C₃Ge₃Si₂ (Pmm2, #25) by HSE06 (remark: doubtful: it includes the strain energy of another functional's geometry) => formation energy 0.4 eV/atom
HfPtS4 (P-3m1) by LDA => volume 19 Å³/atom
Ba2MgAs2 (Cmc21) by r2SCAN => lowest optical phonon at the zone centre (negative if imaginary) 58.42 cm⁻¹, mean lattice thermal conductivity at 300 K 1.884 W/(m K), mean lattice thermal conductivity at 300 K with a single isotope of each element 1.893 W/(m K)
Pb₂SnSTe₂ (P3m1, #156), (0001) plane strained biaxially by +1.6%, remaining dimensions unchanged by PBEsol => energy relative to the unstrained cell 5.092 meV/atom, mean in-plane stress, positive in tension 1.648 GPa
ScZrRuFe (F-43m) by rSCAN => density of states within about 0.2 eV of the Fermi level 0.524 states/eV per atom, mean Fermi velocity 5.354 10⁵ m/s
LiSr₂NTe (P4/mmm, #123) by HSE06 => theoretical smallest direct gap 0.973 eV
barium metatantalate (BaTa₂O₆) (P3̄1m, #162), (112̄0) biaxial strain, ε = +1.5% by SevenNet-l3i5 (machine-learned potential) => volume 16 Å³/atom
cotunnite-type PbBr2 (Pnma), at 6 GPa by DD-r2SCANH => theoretical band gap 4.3 eV; vs experiment: PbBr2 (Pnma) at ambient pressure: band gap = 4.1 eV (8 K, two-photon excitation spectroscopy)